Crystal  Space group  System  measured  Functional  Remark  Result
Ag3AsI6  P-3  -  -  r2SCAN+rVV10  -  formation energy -0.2 eV per atom
β-GaS  P63/mmc  -  -  r2SCAN+rVV10, averaged at 300 K  -  mean hole mass 0.54 mₑ
Pt5HgSe  P4/mmm  -  -  r2SCAN+rVV10  -  density 17.87 g/cm³; energy above competing phases 174 meV/atom; cohesive energy 4.83 eV/atom; states at Fermi level 0.37 per eV per atom
TiSiSe4  C2/m  start: r²SCAN  -  GW (G0W0 from r2SCAN)  -  calculated band gap 1.4 eV
K2CuAuI4  Fmm2  -  -  r2SCAN+rVV10  -  energy above competing phases 70 meV/atom
YSCl  Pnma  -  -  r2SCAN+D4  -  calculated least direct gap 3.66 eV
CdHfF6  R-3  -  -  r2SCAN, of the electrons alone, at long wavelengths  -  refractive index 1.449; birefringence 0.008
Cs4Cu2PdS6  C2/m  -  -  r2SCAN  -  volume 32 Å³ per atom
LiZr3O5N  P3m1  -  -  HSE06  -  net magnetic moment 0.0 μB per atom
scheelite-type HoVO4  -  -  -  PBEsol  -  formation energy -3.1 eV per atom
NaRh2As2  I4/mmm  -  -  PBEsol  -  resistivity at 300 K of a square wire 8 nm wide 57.9 μΩ cm
LiTlSe  P4/nmm  -  -  r2SCAN+rVV10, averaged at 300 K  -  mean hole mass 0.79 mₑ
antifluorite Rb2O  -  -  -  HSE06  -  calculated band gap 2.8 eV
Rb2I6BrCl  P1  -  -  r2SCAN+rVV10  -  volume 45 Å³ per atom
PaOS  P4/nmm  -  -  LDA  -  depth of absorption at 30.4 nm by TDDFT 17.6 nm; depth of absorption at 58.4 nm by TDDFT 9.9 nm; reflectance at 30.4 nm by TDDFT 2.12 %; reflectance at 58.4 nm by TDDFT 7.9 %; depth of absorption at 30.4 nm over that at 58.4 nm 1.8
Zr2CS2  P-3m1  -  -  r2SCAN  -  volume 19 Å³ per atom
Hg2InSe3I  P21  -  -  an optimally tuned hybrid (PBE-based, with a spin-orbit correction)  -  calculated excess of the least direct gap over the band gap, by the optimally tuned hybrid 0.00 eV
CaY2Ge  R-3m  -  -  r2SCAN  -  highest vibration at Γ, without the longitudinal shift 189 cm⁻¹; lowest optical vibration 55 cm⁻¹; frequency of Ca in step with its own copies 75 cm⁻¹
LiBF4  I41/amd  -  -  r2SCAN  without LO-TO splitting  highest zone-center phonon frequency 1093 cm⁻¹
La4Pt3  I-43d  -  -  PBEsol, at 300 K with vibrations  -  volume at 300 K with vibrations by PBEsol 26.43 Å³ per atom
CoNiBe3  Cmcm  element: Ni  -  r2SCAN, harmonic  -  lowest optical phonon at Γ (negative if imaginary) by r2SCAN 163 cm⁻¹; highest phonon at Γ without the LO shift by r2SCAN 621 cm⁻¹; lowest phonon among the waves that double the cell (negative if imaginary) by r2SCAN 131 cm⁻¹; most imaginary phonon (negative, or 0 if there is none) by r2SCAN 0 cm⁻¹; top of the phonon spectrum by r2SCAN 622 cm⁻¹; mean phonon frequency by r2SCAN 395 cm⁻¹
Heusler LaAg2In  -  -  -  r2SCAN+rVV10  -  density 8.51 g/cm³; energy above competing phases 13 meV/atom; cohesive energy 3.70 eV/atom; states at Fermi level 0.35 per eV per atom
Dion–Jacobson layered perovskite CsBa2Ta3O10  -  -  -  r2SCAN  -  electronic permittivity by r2SCAN 4.05
Cs2Au  Cmcm  -  -  r2SCAN, for the best-conducting or the mean polarisation  -  energy of the lowest plasmon for the best-conducting or the mean polarisation 1.48 eV
rock salt AgCl  -  -  -  at 0 K, the Pockels tensor  -  largest clamped Pockels coefficient r 0.00 pm/V; clamped n³r over the permittivity along the field in the best direction 0.00 pm/V; largest clamped n³r 0.00 pm/V
Cs3Mg2F7  I4/mmm  -  -  r2SCAN  -  net magnetic moment 0.0 μB per atom
AuAlSe2  R-3m  -  -  r2SCAN+rVV10  -  change of the mean refractive index with pressure 11.69 10⁻³ per GPa; largest acousto-optic figure of merit for longitudinal sound 17.72 10⁻¹⁵ s³/kg; largest Brillouin figure n⁷p²/ρv 722.3 10⁻⁹ m² s/kg
Zn2Se7  C2  -  -  r2SCAN+rVV10  -  formation energy -0.3 eV per atom
RbTaO3  R-3  -  -  r2SCAN  -  density 6.40 g/cm³; cohesive energy 6.29 eV/atom
tetragonal PdO  P42/mmc  -  volume = 12.23 Å³/atom (diffraction)  r2SCAN  -  volume 13 Å³ per atom
ScAcO3  R-3c  -  -  HSE06  -  calculated least direct gap 5.74 eV
Rb3PdP  Cmcm  -  -  r2SCAN+rVV10  -  net magnetic moment 0.1 μB per atom